Computed values

DFT (PBEsol) run on Ga3Sc2AlPN5 (P3) finished: ρ_calc = 4.464 g/cc, average nearest-neighbor distance ⟨d_NN⟩ = 1.993 Å, a = 5.869 Å, c = 5.325 Å, average distance from N to its 4 nearest neighbors = 2.000 Å, average distance from P to its 4 nearest neighbors = 2.420 Å
DFT (PBEsol) run on Na4O12I3Br (R3) finished: ρ_calc = 4.002 g/cc, average nearest-neighbor distance ⟨d_NN⟩ = 1.910 Å, a = 9.542 Å, c = 11.75 Å, average distance from Br to its 3 nearest neighbors = 1.688 Å, average distance from I to its 3 nearest neighbors = 1.830 Å
DFT (PBEsol) run on yttrium phosphide (#139) finished: ρ_calc = 4.528 g/cc, average nearest-neighbor distance ⟨d_NN⟩ = 2.801 Å, average distance from P to its 6 nearest neighbors = 2.801 Å; vs measured: YP (Fm-3m): density = 4.32 g/cm³ (X-ray)
DFT (PBE) run on HgINa2S (#123) finished: ρ_calc = 4.295 g/cc, average nearest-neighbor distance ⟨d_NN⟩ = 2.895 Å, a = 5.488 Å, c = 5.206 Å, average distance from Na to its 2 nearest neighbors = 2.744 Å, average distance from Hg to its 2 nearest neighbors = 2.603 Å
DFT (PBEsol) run on GeHf2O8Sn (#115) finished: ρ_calc = 3.447 g/cc, average nearest-neighbor distance ⟨d_NN⟩ = 1.843 Å, a = 6.115 Å, c = 8.714 Å, average distance from Hf to its 4 nearest neighbors = 1.921 Å, average distance from Sn to its 4 nearest neighbors = 1.925 Å
DFT (PBE) run on AgNaO6TiW (#146) finished: ρ_calc = 6.419 g/cc, average nearest-neighbor distance ⟨d_NN⟩ = 1.974 Å, a = 5.478 Å, c = 13.69 Å, average distance from Na to its 6 nearest neighbors = 2.518 Å, average distance from Ag to its 6 nearest neighbors = 2.578 Å
DFT (PBE) run on YInAl2O6 (R32) finished: ρ_calc = 5.666 g/cc, average nearest-neighbor distance ⟨d_NN⟩ = 1.966 Å, a = 5.275 Å, c = 12.91 Å, average distance from Y to its 3 nearest neighbors = 2.193 Å, average distance from In to its 3 nearest neighbors = 2.118 Å
DFT (PBEsol) run on AlInS3 (#161) finished: ρ_calc = 4.106 g/cc, average nearest-neighbor distance ⟨d_NN⟩ = 2.420 Å, a = 6.297 Å, c = 16.81 Å, average distance from Al to its 6 nearest neighbors = 2.436 Å
DFT (PBEsol) run on InO3Ti (#161) finished: ρ_calc = 6.146 g/cc, average nearest-neighbor distance ⟨d_NN⟩ = 1.986 Å, a = 5.459 Å, c = 13.24 Å, average distance from In to its 6 nearest neighbors = 2.361 Å, average distance from Ti to its 6 nearest neighbors = 1.990 Å
DFT (PBEsol) run on Ca4CdO5 (#71) finished: ρ_calc = 4.350 g/cc, average nearest-neighbor distance ⟨d_NN⟩ = 2.367 Å, a = 3.374 Å, lattice parameter b = 4.764 Å, c = 16.75 Å, average distance from Ca to its 6 nearest neighbors = 2.377 Å
DFT (PBE) run on yttrium chloride (#176) finished: ρ_calc = 2.599 g/cc, average nearest-neighbor distance ⟨d_NN⟩ = 2.681 Å, a = 8.884 Å, c = 3.651 Å, average distance from Y to its 9 nearest neighbors = 3.023 Å; vs measured: YCl3 (monoclinic, C2/m): density = 2.61 g/cm³ (298 K, X-ray density)
r2SCAN meta-GGA run on AgAuCuSn (#216) finished: ρ_calc = 11.50 g/cc, average nearest-neighbor distance ⟨d_NN⟩ = 2.838 Å, average distance from Cu to its 8 nearest neighbors = 2.838 Å, average distance from Au to its 8 nearest neighbors = 2.838 Å
DFT-LDA run on Mg8O5S3 (#5) finished: ρ_calc = 2.486 g/cc, average nearest-neighbor distance ⟨d_NN⟩ = 2.043 Å, a = 11.07 Å, lattice parameter b = 8.257 Å, c = 6.962 Å, lattice angle β of the conventional cell = 128.9 deg
DFT (PBE) run on Ag3Sb (#221) finished: ρ_calc = 9.335 g/cc, average nearest-neighbor distance ⟨d_NN⟩ = 3.037 Å, a = 4.295 Å, average distance from Ag to its 12 nearest neighbors = 3.037 Å, average distance from Sb to its 12 nearest neighbors = 3.037 Å; vs measured: Ag3Sb (dyscrasite): density = 9.74 g/cm³ (given as specific gravity)
DFT (PBE) run on CrTaC2 (P-6) finished: ρ_calc = 10.02 g/cc, average nearest-neighbor distance ⟨d_NN⟩ = 2.024 Å, a = 5.092 Å, c = 5.688 Å, average distance from Cr to its 3 nearest neighbors = 2.000 Å
DFT (PBEsol) run on Ba2C2ClIN2S2 (#6) finished: ρ_calc = 3.712 g/cc, average nearest-neighbor distance ⟨d_NN⟩ = 2.020 Å, a = 6.099 Å, lattice parameter b = 4.608 Å, c = 8.952 Å, lattice angle β of the conventional cell = 100.3 deg
r2SCAN meta-GGA run on Cd9Hg2S12Zn (#8) finished: ρ_calc = 5.150 g/cc, average nearest-neighbor distance ⟨d_NN⟩ = 2.501 Å, a = 15.27 Å, lattice parameter b = 12.43 Å, c = 7.162 Å, lattice angle β of the conventional cell = 117.9 deg
r2SCAN meta-GGA run on CuInGe2O6 (R3) finished: ρ_calc = 6.466 g/cc, average nearest-neighbor distance ⟨d_NN⟩ = 1.919 Å, a = 5.046 Å, c = 14.66 Å, average distance from Ge to its 6 nearest neighbors = 1.912 Å
DFT (PBE) run on CdGeO4Zn (#51) finished: ρ_calc = 6.138 g/cc, average nearest-neighbor distance ⟨d_NN⟩ = 1.976 Å, a = 6.116 Å, lattice parameter b = 3.139 Å, c = 8.862 Å, average distance from Ge to its 6 nearest neighbors = 1.990 Å
DFT (PBEsol) run on C3GeSi4 (#215) finished: ρ_calc = 3.639 g/cc, average nearest-neighbor distance ⟨d_NN⟩ = 1.991 Å, a = 4.654 Å, average distance from Ge to its 4 nearest neighbors = 2.201 Å, average distance from C to its 4 nearest neighbors = 1.961 Å
DFT (PBEsol) run on GaInN2 (#8) finished: ρ_calc = 6.650 g/cc, average nearest-neighbor distance ⟨d_NN⟩ = 1.996 Å, a = 5.822 Å, lattice parameter b = 10.07 Å, c = 5.429 Å, lattice angle β of the conventional cell = 90.00 deg
DFT (PBE) run on In3AlGa2P5As (P1) finished: ρ_calc = 4.282 g/cc, average nearest-neighbor distance ⟨d_NN⟩ = 2.443 Å, a = 7.060 Å, lattice parameter b = 8.136 Å, c = 10.80 Å, average distance from Ga to its 4 nearest neighbors = 2.426 Å
DFT (PBEsol) run on Fe2Ni3O8Ti (#12) (remark: doubtful) finished: ρ_calc = 5.780 g/cc, average nearest-neighbor distance ⟨d_NN⟩ = 1.908 Å, a = 9.868 Å, lattice parameter b = 5.602 Å, c = 5.805 Å, lattice angle β of the conventional cell = 123.9 deg
DFT (PBEsol) run on N2SiSr (#64) finished: ρ_calc = 4.384 g/cc, average nearest-neighbor distance ⟨d_NN⟩ = 1.936 Å, a = 5.490 Å, lattice parameter b = 11.01 Å, c = 7.204 Å, average distance from Sr to its 6 nearest neighbors = 2.747 Å
DFT (PBEsol) run on BaSTe2 (#113) finished: ρ_calc = 5.608 g/cc, average nearest-neighbor distance ⟨d_NN⟩ = 2.728 Å, a = 7.471 Å, c = 4.505 Å, average distance from Te to its 2 nearest neighbors = 2.976 Å, average distance from S to its 2 nearest neighbors = 2.477 Å
DFT (PBEsol) run on BO4Ta (#141) finished: ρ_calc = 8.004 g/cc, average nearest-neighbor distance ⟨d_NN⟩ = 1.566 Å, a = 6.221 Å, c = 5.484 Å, average distance from Ta to its 8 nearest neighbors = 2.069 Å; vs measured: density = 7.86 g/cm³ (behierite), a = 6.213, c = 5.486 Å (diffraction)
DFT (PBEsol) run on CsRbAgSbCl6 (F-43m) finished: ρ_calc = 3.752 g/cc, average nearest-neighbor distance ⟨d_NN⟩ = 2.852 Å, a = 10.54 Å, average distance from Cs to its 12 nearest neighbors = 3.725 Å, average distance from Rb to its 12 nearest neighbors = 3.725 Å
DFT (PBE) run on Li2AlGaO4 (C2221) finished: ρ_calc = 3.247 g/cc, average nearest-neighbor distance ⟨d_NN⟩ = 1.834 Å, a = 7.457 Å, lattice parameter b = 7.528 Å, c = 6.362 Å, average distance from Al to its 4 nearest neighbors = 1.781 Å
DFT (PBEsol) run on CdFe4Hf2MgRe4 (#1) finished: ρ_calc = 13.59 g/cc, average nearest-neighbor distance ⟨d_NN⟩ = 2.610 Å, a = 5.003 Å, lattice parameter b = 5.006 Å, c = 8.229 Å, average distance from Mg to its 16 nearest neighbors = 2.966 Å
r2SCAN meta-GGA run on C5Hf4Ti4 (#12) finished: ρ_calc = 8.970 g/cc, average nearest-neighbor distance ⟨d_NN⟩ = 2.173 Å, a = 10.99 Å, lattice parameter b = 6.305 Å, c = 6.242 Å, lattice angle β of the conventional cell = 124.3 deg
DFT (PBE) run on RuCoPt3Al5 (Amm2) finished: ρ_calc = 10.58 g/cc, average nearest-neighbor distance ⟨d_NN⟩ = 2.582 Å, a = 3.252 Å, lattice parameter b = 4.122 Å, c = 20.62 Å, average distance from Pt to its 14 nearest neighbors = 2.805 Å
DFT (PBEsol) run on O3STi2 (#38) finished: ρ_calc = 4.021 g/cc, average nearest-neighbor distance ⟨d_NN⟩ = 2.022 Å, a = 3.013 Å, lattice parameter b = 6.456 Å, c = 7.466 Å, average distance from O to its 3 nearest neighbors = 1.975 Å